{"compound": "Al2Pt", "space_group": "Fm-3m", "system": "using the PtIn2 cell parameters", "method": "DFT-PBEsol", "bulk modulus [GPa]": 39}
{"compound": "SrN2", "space_group": "I4/mmm", "method": "PET-OMAD-S (machine-learned potential)", "E_f [eV atom⁻¹]": -0.7}
{"compound": "Ru3CoSi4", "space_group": "Pm", "system": "4 GPa", "method": "DFT-PBE", "density of states within about 0.2 eV of the Fermi energy [states/eV per atom]": 0.605, "spin polarization near the Fermi level [%]": -1.19, "largest atomic spin magnetic moment [Bohr magnetons]": 0.460}
{"compound": "B20 NiSi", "method": "DFT (LDA)", "cell volume per atom [Å³ per atom]": 11, "experiment": "NiSi (Pnma): volume = 12.15 Å³/atom (diffraction)"}
{"compound": "1T-TiLiS2", "method": "DFT-PBEsol", "a-axis length [Å]": 3.388, "unit-cell parameter c [Å]": 6.180, "mass density [g/cm^3]": 3.215, "mean distance to the closest neighbouring atom [Å]": 2.469, "experiment": "a = 3.435, c = 6.18 Å (filled CdI2 type)"}
{"compound": "Sn6Ge5Si", "space_group": "Cm", "method": "r2SCAN+SOC", "density of states within about 0.4 eV of the Fermi energy [states/eV per atom]": 0.057}
{"compound": "anatase (TiO2)", "system": "-2% [110] uniaxial strain", "method": "SCAN", "cell volume per atom [Å³ per atom]": 11, "experiment": "unstrained TiO2 (I41/amd): volume = 11.37 Å³/atom (298 K, diffraction)"}
{"compound": "chalcopyrite SnZnAs2", "space_group": "I-42d", "method": "DFT-HSE06", "theoretical direct gap E_g,dir [eV]": 0.735, "experiment": "band gap = 0.73 eV"}
{"compound": "CoFeMn2", "space_group": "P4/mmm", "system": "+1% [001] uniaxial strain", "method": "DFT-PBEsol", "avg. transverse strain ε_T [%]": -0.387}
{"compound": "K2As2SnS6", "space_group": "P-3", "method": "rev-vdW-DF2", "cell volume per atom [Å³ per atom]": 26, "experiment": "volume = 25.59 Å³/atom (293 K, diffraction)"}
{"compound": "AlTi2Se4", "space_group": "Fd-3m", "system": "9 GPa", "method": "SCAN", "density of states within about 0.4 eV of the Fermi energy [states/eV per atom]": 0.387, "spin polarization near the Fermi level [%]": 50.29}
{"compound": "Al8P7As", "space_group": "R3m", "system": "(0001) plane strained biaxially by +0.75%", "method": "PET-OMAD-S (machine-learned potential)", "strain-induced change in total energy [meV per atom]": 1.273, "mean in-plane stress σ_∥ (positive = tensile) [GPa]": 1.288}